Computed values

Q: What does r2SCAN meta-GGA give for W₂B₂C in Imm2?
A: The formation energy is 0.32 eV per atom.

Q: What does HSE06+D3(BJ) give for a nanosheet of IrSnS₄ in P2/m (2L)?
A: The electron affinity is 5.14 eV.

Task: estimate the DFT (PBEsol) result for the Ge₄Si(001) surface in I4₁/amd (14.0 Å thick hydrogen-passivated film).
Answer: calculated smallest direct gap 0.795 eV
Experimentally, Si0.2Ge0.8 (hexagonal (lonsdaleite, 2H) random alloy, P63/mmc) has a band gap of 0.57 eV (nanostructure, 4 K, photoluminescence).

Q: What does HSE06 hybrid DFT give for CsUCuS3 in Cmcm?
A: The largest spin moment on one atom is 1.868 μB.

Q: What does r2SCAN meta-GGA give for Ti_Cr in Ta₂Cr in I4/mmm (substituted fraction x = 1/9)?
A: The substitution energy is 0.31 eV.

Q: What does r2SCAN meta-GGA give for Ge₄Se₅O₃ in P1?
A: The formation energy is -0.74 eV per atom.

Q: What does HSE06 hybrid DFT give for the La₂Cu₆P₃(10-10) surface in P-62m (t_film = 6.2 Å) (remark: doubtful: it includes the strain energy of another functional's geometry)?
A: The surface energy is 1.02 J/m².

Task: estimate the r2SCAN meta-GGA result for the CoAlF₆(10-10) surface in R-3 (t_film = 7.2 Å).
Answer: electron affinity 8.45 eV

Task: estimate the r2SCAN meta-GGA result for a (110)-oriented film of iron monosilicide (thickness ≈ 14 Å).
Answer: density of states within about 0.2 eV of the Fermi level 0.287 states/eV per atom

Q: What does r2SCAN meta-GGA give for Sc₃PdSn₂ in P4/mmm?
A: The volume is 21.1 Å³ per atom.

Q: What does r2SCAN meta-GGA give for V_In× (site 1 of 2) in Sc₃In₃Ga₂N₈ in C2/m (periodic cell with 48 atoms)?
A: The net spin moment of the cell is 3 μB and the largest spin moment on one atom is 0.502 μB.

Task: estimate the DFT-LDA result for a (001)-oriented film of Ca₃Ni₄In₄ (~8 Å thick, indexed on the ordered crystal's axes, outermost In replaced by Tl).
Answer: work function 4.03 eV

Task: estimate the r2SCAN meta-GGA result for V_F× in Rb₂OsF₆ in Fm-3m (periodic cell with 36 atoms).
Answer: spin polarisation near the Fermi level -99.97 %, net spin moment of the cell 9 μB and largest spin moment on one atom 1.678 μB

Q: What does HSE06 hybrid DFT give for TaMoSi₂C₄ in P3m1 (remark: doubtful: it includes the strain energy of another functional's geometry)?
A: The formation energy is 0.12 eV per atom.

Task: estimate the optPBE-vdW result for MgSc₅Cu₆ in Immm.
Answer: density of states within about 0.4 eV of the Fermi level 0.736 states/eV per atom

Q: What does r2SCAN+rVV10 give for CrRh3 in Pm-3m?
A: The magnetic moment is 0.45 μB per atom.